Calculated properties

Compound & Symmetry & System & Theory & Remark & Result & expt. \\
\hline
Mg2HgC3N6 & C2/m & - & DD-r2SCANH & - & theoretical smallest direct gap 3.702 eV & - \\
TmMn$_{2}$Ge$_{2}$ & I4/mmm, #139 & +3% biaxial strain in the (110) plane & DFT-PBEsol & - & lattice constant a 3.914 Å; lattice constant c 11.01 Å; density 8.361 g/cm³; mean distance to the nearest neighbour 2.538 Å; shortest distance from Mn to its first shell of neighbours 2.419 Å; longest distance from Mn to its first shell of neighbours 2.419 Å & unstrained TmMn2Ge2 (I4/mmm): a = 3.954, c = 10.823 Å (polycrystal, 300 K, powder X-ray diffraction) \\
CaFeSb$_{2}$O$_{6}$ & R3, #146 & - & DFT-HSE06 & doubtful: the cell isn't fully relaxed & energy of formation -1.75 eV/atom & - \\
FrRb$_{2}$TaTe$_{4}$ & P$\bar{4}$2m, #111 & P222 order with 67% unlike pairs & sX-LDA & doubtful: it includes the strain energy of another functional's geometry & energy relative to the I-42m order 8.460 meV/atom & - \\